[r²SCAN] SrCu2GeSe4 in Ama2: density = 5.24 g/cm³, energy above competing phases = 12 meV/atom, cohesive energy = 3.76 eV/atom [expt.: density 5.279 g/cm³ (orthorhombic, single crystal, from X-ray cell)]
[GGA-PBEsol] Zr2Si in I4/mcm, (111) slab: surface energy = 2.30 J/m²
[r2SCAN+rVV10] Pb15NbTe24 in P1: bulk modulus = 31 GPa
[r2SCAN+rVV10] Cu6InGe in Pmm2: shear modulus = 49 GPa, Young's modulus = 131 GPa
[r²SCAN] trirutile-type NiSb2O6: calculated least direct gap = 1.22 eV [expt.: NiSb2O6 (tetragonal trirutile, P42/mnm): band gap 3.2 eV (powder, nanostructure, UV-vis absorption)]
[r²SCAN] Mg2VO4Br in Pbcm: density = 3.26 g/cm³, energy above competing phases = 40 meV/atom, cohesive energy = 5.19 eV/atom
[r2SCAN+D4] LiPt2Bi4 in R-3m, (0001) slab: work function = 3.92 eV
[r²SCAN] Mg15Hf48FeN16 in Fmm2, NSP calculation: volume = 17.6 Å³ per atom
[r2SCAN+rVV10] Mg5Te4S in I-4m2: density = 3.58 g/cm³, energy above competing phases = 38 meV/atom, cohesive energy = 3.33 eV/atom
[HSEsol] Cu4Hg8Ga3RhS16 in C2: density = 6.54 g/cm³, energy above competing phases = 67 meV/atom
[LDA] Ti3Ru in Immm: energy of formation = -0.40 eV per atom
[r²SCAN] Mg4NiCu in P6222: volume = 17.2 Å³ per atom
[r2SCAN+rVV10] rock-salt NaF in Fm-3m: energy of formation = -2.98 eV per atom [expt.: formation enthalpy -569 kJ/mol, or -2.95 eV/atom (standard enthalpy)]
[py-sc-fermi, on r2SCAN's energies with HSE06's band edges] TiSnO4 in P-421m, put: acceptor, on: cation, density: saturated, kelvin: 300, level: hse06-edges (remark: or more): log10 of the dissolved acceptor atoms per cm³ = 20.9
[r2SCAN+rVV10] La4As3S in R-3m: energy of formation = -2.01 eV per atom
[r²SCAN] Sc8FeCu2 in C2/m: mean energy of a set of vacancies = 1.68 eV
[r²SCAN] Hf2SnB in P63/mmc: volume = 18.6 Å³ per atom
[r²SCAN] Rb2MgSnTe4 in I-42m: volume = 37.1 Å³ per atom
[G₀W₀@r2SCAN (with r2SCAN's spin-orbit coupling added)] Li2BaSrH6 in Fm-3m: calculated least direct gap by G0W0 with spin-orbit coupling = 4.10 eV, calculated excess of the least direct gap over the band gap by G0W0 with spin-orbit coupling = 0.00 eV
[r2SCAN+rVV10] sulvanite-type Cu3NbS4: net moment = 0.00 μB per atom
[r²SCAN] Cu3TeS3Cl in R3m: density = 4.68 g/cm³, energy above competing phases = 27 meV/atom, cohesive energy = 3.31 eV/atom
[r²SCAN] Pd4AlSb in Pnma: shear modulus = 36 GPa, Young's modulus = 99 GPa
[r2SCAN+rVV10] ScInS3 in I41/amd: density = 3.68 g/cm³, energy above competing phases = 33 meV/atom, cohesive energy = 4.66 eV/atom
[r²SCAN] AgBiS in Pnma: energy of the cheapest swap of two unlike atoms = 1.33 eV